Computed values

When ZnPS3 (I41) is calculated with r2SCAN, the calculated energy gap is 3.31 eV. Experiment gives ZnPS3 (C2/m) a band gap of 3.4 eV. We ran r²SCAN+rVV10 on PbAl2Te4 (P4/nbm) and found that its calculated energy gap is 1.23 eV. When La3As2O7Br (P42/mnm) is calculated with DD-r²SCANH with spin-orbit coupling, the calculated energy gap is 5.34 eV. When LuScCu2Si2 (P-6m2) is calculated with r2SCAN, the calculated energy gap is 0.00 eV. We ran r2SCAN on HfPt5P (P4/mmm) and found that its calculated energy gap is 0.00 eV. We ran HSE06 on InOCl (Pmmn) and found that its calculated energy gap is 3.81 eV. When CsNaZnCl4 (I-4) is calculated with r²SCANh, the calculated energy gap is 6.14 eV. We ran r2SCAN on Mn2NiZnSb (P-6m2) and found that its calculated energy gap is 0.00 eV. When kesterite-type copper zinc tin selenide is calculated with HSE06, the calculated energy gap is 0.78 eV. In experiments on it, the band gap is 0.95 eV (tetragonal (kesterite or stannite), 300 K, spectroscopic ellipsometry). When LiLuWO5 (P21/c) is calculated with HSE06, the calculated energy gap is 5.42 eV. When europium orthoniobate (EuNbO4) (C2/c) is calculated with HSE06, the calculated energy gap is 3.33 eV. Measurements on it find an optical gap of 4.73 eV (from a fit that allows for excitons, at an unstated temperature, by diffuse reflectance, on a powder). We ran r2SCAN on barium orthoarsenate (Ba3(AsO4)2) (R-3m) and found that its calculated energy gap is 5.16 eV. When Be7O6F2 (Cm) is calculated with r2SCAN, the calculated energy gap is 7.68 eV. We ran r2SCAN on ZrV2O7 (P63/mmc) and found that its calculated energy gap is 2.88 eV. Measurements on ZrV2O7 (Pa-3) find an optical gap of 2.05 eV (ceramic, 298 K, UV-vis absorption). When NbW (Pm-3m) is calculated with r2SCAN, the calculated energy gap is 0.00 eV. We ran HSE06 on K3CuO2 (Ibam) and found that its calculated energy gap is 3.18 eV. When Ti3Nb6Se (Cmcm) is calculated with r²SCAN+rVV10, the calculated energy gap is 0.00 eV. We ran HSEsol on Cs3BiSe3 (P213) and found that its calculated energy gap is 2.84 eV. When rubidium permanganate (RbMnO4) (I41/a) (start: HSE06) is calculated with GW (G0W0@HSE06), the calculated energy gap is 5.20 eV. When cubic perovskite RbMgF3 (Pm-3m) is calculated with HSE06, the calculated energy gap is 9.60 eV. When K3O(N3) (Cmmm) is calculated with r²SCANh, the calculated energy gap is 2.15 eV. When K2TeO4 (I4/mmm) is calculated with HSE06, the calculated energy gap is 3.10 eV. We ran r²SCAN+rVV10 on K2Cr2HAsO10 (P31) and found that its calculated energy gap is 3.12 eV. We ran HSE06 on SnNb2O6 (C2/c) and found that its calculated energy gap is 2.50 eV. In experiments on SnNb2O6 (C2/c), the band gap is 2.3 eV.